Q: What does LDA give for Sc<sub>5</sub>GaN<sub>6</sub> in P-6m2?
A: The m<sub>e</sub>* is 0.48 m0.

Task: estimate the PBEsol result for SrPbCrNbO<sub>6</sub> in F-43m.
Answer: total magnetic moment per atom 0.30 μB per atom

Q: What does vdW-DF-cx give for GaGe in F-43m?
A: The D(E) averaged from about 0.2 eV below to about 0.2 eV above E<sub>F</sub> is 0.599 states/eV per atom and the mean magnitude of the group velocity on the Fermi surface is 7.413 10⁵ m/s.

Task: estimate the WC result for Ge<sub>2</sub>ZrTiO<sub>6</sub> in P4mm.
Answer: directionally averaged hole effective mass (harmonic mean) 0.615 m0

Task: estimate the rev-vdW-DF2 result for a sheet of WSeTe (+2.4% biaxial strain in its plane) (remark: doubtful).
Answer: E<sub>vac</sub> − E<sub>CBM</sub> 4.37 eV

Task: estimate the r²SCAN result for Ga5AlAs6 in Cm (-0.5% biaxial strain in the (001) plane).
Answer: longest Ga–X distance (X = first-shell neighbor) 2.458 Å and strain perpendicular to the (001) plane 0.342 %

Task: estimate the PBEsol result for Ca<sub>2</sub>NbPbO<sub>6</sub> in P4/mmm.
Answer: ΔH<sub>f</sub> -2.21 eV atom⁻¹

Task: estimate the PBE result for Sr<sub>3</sub>CoIrO<sub>6</sub> in R-3c (remark: doubtful: it includes the strain energy of another functional's geometry).
Answer: ΔH<sub>f</sub> -2.04 eV atom⁻¹

Task: estimate the PBEsol result for CsCl-type YZn.
Answer: crystallographic density D<sub>x</sub> 5.874 g/cm3, mean distance to the closest neighbouring atom 3.048 Å, lattice constant a 3.520 Å and average Y-site bond length (8 nearest neighbors) 3.048 Å
In the lab, it shows a = 3.577 Å.

Q: What does PBEsol give for Hf2GeSiTe2 in P-4m2?
A: The lattice constant a is 3.692 Å, the crystallographic density D<sub>x</sub> is 9.355 g/cm3 and the mean distance to the closest neighbouring atom is 2.768 Å.

Q: What does r2SCAN+rVV10 give for InAl5N5Sb in P3m1?
A: The D(E) averaged from about 0.4 eV below to about 0.4 eV above E<sub>F</sub> is 0.121 states/eV per atom.

Task: estimate the PBE+D3(BJ) result for Cd<sub>2</sub>ZnS<sub>2</sub>Se in P3m1.
Answer: second-order elastic constant C<sub>33</sub> 100.2 GPa, second-order elastic constant C<sub>44</sub> 13.39 GPa, isotropic Poisson ratio (VRH) 0.364, polycrystalline longitudinal sound velocity 4.036 km/s, transverse acoustic velocity v<sub>T</sub> in polycrystalline form 1.865 km/s and elastic Debye temperature θ<sub>D</sub> 215.4 K

Task: estimate the RPBE result for SiO2 in Cc.
Answer: m<sub>e</sub>* 0.56 m0
When SiO2 (amorphous) is measured, the electron mass is 0.5 m_e (film, tunnelling effective mass, thermally grown thin oxide, Fowler-Nordheim tunnelling).

Task: estimate the SevenNet-l3i5 (machine-learned potential) result for MgZnCu in Imma (uniaxial strain ε = +1.2% along [100]).
Answer: E<sub>strained</sub> − E<sub>unstrained</sub> 0.508 meV per atom and uniaxial stress σ (positive in tension) 0.873 GPa

Q: What does PBEsol give for Pb<sub>2</sub>HfZrO<sub>6</sub> in P4/mmm (at 3 GPa)?
A: The calculated smallest direct gap is 2.373 eV.

Task: estimate the r²SCAN result for LaScP in I4/mmm (remark: doubtful: it includes the strain energy of another functional's geometry).
Answer: ΔH<sub>f</sub> -1.17 eV atom⁻¹